At the DFT (PBE) level, hcp aluminium shows a bulk modulus B of 77 GPa. Experiment gives Al (fcc, Fm-3m) a bulk modulus of 77 GPa.

According to PBE+D3(BJ), Mg2ZnCl6 in C2/m has a bulk modulus B of 23 GPa.

At the DFT (PBE) level, PbSiGe2 in #216 shows a bulk modulus B of 46 GPa.

According to SevenNet-l3i5 (machine-learned potential), AlMoCo6 in #187 has a bulk modulus B of 211 GPa.

According to MACE-MPA-0 (machine-learned potential), Co4InGa in #187 has a bulk modulus B of 167 GPa.

At the PET-MAD-S 1.6+D3(BJ) (machine-learned potential) level, Mg3SSe2 in P3m1 shows a bulk modulus B of 52 GPa.

According to DFT (PBEsol), orthorhombic perovskite YGaO3 has a bulk modulus B of 192 GPa.

At the GFN1-xTB (tight binding) level, Ge3SiC2 in #156 shows a bulk modulus B of 53 GPa.

According to rVV10, SnSiTe in #129 has a bulk modulus B of 37 GPa.

At the MACE-MPA-0 (machine-learned potential) level, InGa4AlP6 in #146 shows a bulk modulus B of 81 GPa.

At the DFT (PBEsol) level, Ti3AlN4 in #221 shows a bulk modulus B of 286 GPa.

At the DFT (PBEsol) level, NiIn2S4 in Fd-3m shows a bulk modulus B of 68 GPa.

At the PET-OMat-S (machine-learned potential) level, PtIrGeSi in P4mm shows a bulk modulus B of 183 GPa.

At the PET-OMat-S (machine-learned potential) level, ZrTiNi2 in #6 (remark: doubtful) shows a bulk modulus B of 138 GPa.

At the DFT-LDA level, TiAs in Fm-3m shows a bulk modulus B of 137 GPa.

At the rigid-ion Morse (force field) level, Sc2CaZrO6 in R3 shows a bulk modulus B of 176 GPa.

According to rev-vdW-DF2, CuSnO2 in #99 has a bulk modulus B of 37 GPa.

According to PET-MAD-S 1.6 (machine-learned potential), ZrHfN2 in #123 has a bulk modulus B of 218 GPa.

According to PET-MAD-S 1.6 (machine-learned potential), HfSi5N8 in #82 has a bulk modulus B of 240 GPa.

At the PET-OMat-S (machine-learned potential) level, Sc2In2GaN5 in R3m shows a bulk modulus B of 180 GPa.

According to MACE-MPA-0 (machine-learned potential), ZrHf3O8 in P2/m has a bulk modulus B of 205 GPa.

According to r2SCAN meta-GGA, cristobalite-type boron orthophosphate has a bulk modulus B of 64 GPa. When BPO4 (I-4) is measured, the bulk modulus is 56 GPa (powder, high-pressure X-ray diffraction).

At the GFN1-xTB (tight binding) level, In5P3As2 in R3m shows a bulk modulus B of 61 GPa.

According to DFT (PBE), cassiterite (stannic oxide) has a bulk modulus B of 171 GPa. Measurements on it find a bulk modulus of 205 GPa.